Computed values

Compound; Space group; Case; experiment; Functional; Remark; Result
VAl; P-6m2; +4.5% biaxial strain in the (0001) plane, other dimensions held; -; WC; -; "density of states within about 0.2 eV of the Fermi level 0.774 states/eV per atom; mean Fermi velocity 3.440 10⁵ m/s"
trigonal SnSi3O8; P3m1, #156; -; -; DFT (PBE); -; volume 19.8 Å³/atom
hexagonal magnesium diboride; -; -; formation enthalpy -13.3 kcal/mol (298 K); LAK; -; formation energy -0.14 eV/atom
orthorhombic MnCoB2; Pmn2_1, #31; -; Co0.5Mn0.5B (alloy, Pnma): saturation moment per atom 0.4245 μB (VSM); DFT (PBE); -; net magnetic moment 0.49 μB/atom
ZnO (zinc oxide); -; nanosheet; -; DFT (PBEsol); -; electron affinity 3.52 eV
orthorhombic AuAlF4; Cmmm, #65; same cell size and shape as AgAlF4; -; DFT (PBEsol); -; "mean distance to the nearest neighbour 1.892 Å; mean distance from the Au site to its 8 nearest neighbours 2.563 Å"
cubic CuIn3; Pm-3m, #221; -; -; optB88-vdW; doubtful: it includes the strain energy of another functional's geometry; formation energy 0.20 eV/atom
cubic Cd2SnSiO6; Fm-3m, #225; -; -; MACE-MPA-0 (machine-learned potential); -; "shear modulus (Hill average) 26.71 GPa; Young's modulus (Hill average) 76.50 GPa; elastic constant C11 285.2 GPa; elastic constant C12 139.3 GPa; elastic constant C44 11.49 GPa; Poisson's ratio (Hill average) 0.432"
trigonal CdZn3S4; P3m1, #156; (0001) biaxial strain, ε∥ = +2%, ε⊥ = 0; -; DFT (PBEsol); -; "mean distance to the nearest neighbour 2.362 Å; shortest distance from Cd to its first shell of neighbours 2.487 Å; longest distance from Cd to its first shell of neighbours 2.529 Å"
rhombohedral Ge9Si5; R3m, #160; +0.8% (0001) biaxial strain; -; DFT (PBE); -; "energy relative to the unstrained cell 1.556 meV/atom; mean in-plane stress, positive in tension 1.355 GPa"
monoclinic SnSi2O6; C2, #5; -; -; DFT-LDA; -; computed band gap 3.25 eV
orthorhombic MgCo3O4; Amm2, #38; -; -; DFT (PBEsol); not the ground state; volume 11.8 Å³/atom
orthorhombic Sr3Ca3Au2Hg2; Amm2, #38; +2% (001) biaxial strain; -; PBE+D3; doubtful; density of states within about 0.2 eV of the Fermi level 0.580 states/eV per atom
GaTe; -; sheet; -; DFT (PBEsol); -; electron affinity 3.96 eV
triclinic AlCu; P-1, #2; under uniaxial strain of +2% in the [001] direction; -; DFT-LDA; -; density of states within about 0.2 eV of the Fermi level 0.221 states/eV per atom
rhombohedral RuV3O6; R3m, #160; -; -; PBEsol+U; -; density of states within about 0.2 eV of the Fermi level 0.517 states/eV per atom
PtCoNiSi6; I4mm; -; -; MACE-MPA-0 (machine-learned potential); -; bulk modulus 160 GPa
tetragonal Sr2HfZrO6; P4/mbm, #127; -2.4% (001) biaxial strain; -; HSE06@PBE; -; computed band gap 5.74 eV
cubic RuSi (ruthenium monosilicide); Fm-3m, #225; -; RuSi (phase not stated): formation enthalpy -84.5 kJ/mol (298 K); DFT (PBE); -; formation energy 0.02 eV/atom
monoclinic Ag2CuO3; C2/c, #15; -; -; MACE-MPA-0 (machine-learned potential); -; bulk modulus 90 GPa
tetragonal ZrTiO4 (zirconium titanate); I-4m2, #119; +4.5% (001) biaxial strain; -; AM05; -; "energy relative to the unstrained cell 41.08 meV/atom; mean in-plane stress, positive in tension 11.25 GPa"
monoclinic In4Ga2P5As; Pm, #6; (100) biaxial strain, ε∥ = +2%, ε⊥ = 0; -; HSE06@PBE; -; computed smallest direct gap 0.778 eV
monoclinic InGa2Al2P5; Cm, #8; -; -; GFN1-xTB (tight binding); without LO-TO splitting; highest zone-center phonon frequency 400 cm-1
tetragonal Co2ZrSi2; I4/mmm, #139; -; -; r2SCAN meta-GGA; -; lowest optical phonon at the zone centre (negative if imaginary) 171.1 cm⁻¹
hexagonal SnC (tin carbide); P-6m2, #187; -; -; rev-vdW-DF2; -; volume 18.9 Å³/atom
rhombohedral CuGaO2 (copper gallium oxide); R3m, #160; under uniaxial strain of +0.75% in the [11-20] direction; unstrained CuGaO2 (R-3m): density 6.034 g/cm³ (X-ray); DFT (PBEsol); -; "lattice constant a 3.239 Å; lattice constant c 15.56 Å; density 5.787 g/cm³; mean distance to the nearest neighbour 1.897 Å; shortest distance from Ga to its first shell of neighbours 1.845 Å; longest distance from Ga to its first shell of neighbours 1.961 Å"
cubic RbCdF3 (rubidium cadmium fluoride); Pm-3m, #221; -2.25% (110) biaxial strain; -; RPBE; doubtful; hole mass (harmonic mean over directions) 1.017 m_e
tetragonal CeCdCuO4; I4mm, #107; -; -; r2SCAN meta-GGA; -; density of states within about 0.2 eV of the Fermi level 0.119 states/eV per atom
Rb2PdC2; P-3m1; -; a = 5.358, c = 5.289 Å (diffraction); DFT (PBE); -; "lattice constant a 5.456 Å; lattice constant c 5.296 Å; density 3.666 g/cm³; mean distance to the nearest neighbour 2.190 Å; shortest distance from C to its first shell of neighbours 1.273 Å; longest distance from C to its first shell of neighbours 1.273 Å"
orthorhombic SnGeSi2O8; Imm2, #44; 5 GPa; -; DFT (PBEsol); -; volume 9.1 Å³/atom
NaLiMn3O6; C2; -; -; HSEsol; -; net magnetic moment 0.45 μB/atom
monoclinic ZrPtS2Se2; C2/m, #12; -; -; PBE+D3(BJ); -; "lattice constant a 12.26 Å; lattice constant b 3.681 Å; lattice constant c 5.945 Å; density 6.722 g/cm³; mean distance to the nearest neighbour 2.493 Å; β of the conventional cell 110.6 °"